Simulation summary

| Compound | Space group | System | Method | Remark | Result | measured |
|---|---|---|---|---|---|---|
| PtPBr | P3m1, #156 | neutral Br on the Pt site (BrPt), cell size N_atoms = 27 | rev-vdW-DF2 | doubtful: the average over energy may be far from the value at the Fermi level itself, and can even change the other way | near-Fermi-level density of states (DOS, window half-width ≈ 0.4 eV) 0.182 states/eV per atom | - |
| LiAg3O2 | Ibam, #72 | - | DFT-PBE | - | cell parameter a 6.065 Å; unit-cell parameter b 10.01 Å; length of lattice vector c 5.733 Å | a = 5.974, b = 9.945, c = 5.694 Å (diffraction, on the paper's own axes) |
| aluminum phosphide | Imm2, #44 | S substitutional on P (SP), doped at 1 in 16, biaxially strained by -1% in the (110) plane | MACE-MPA-0 (machine-learned potential) | - | substitution energy E_sub -0.31 eV | - |
| SnMgO2 | Aem2, #39 | nanosheet, 3 monolayers | HSE06@PBE | - | electron affinity χ 3.52 eV | - |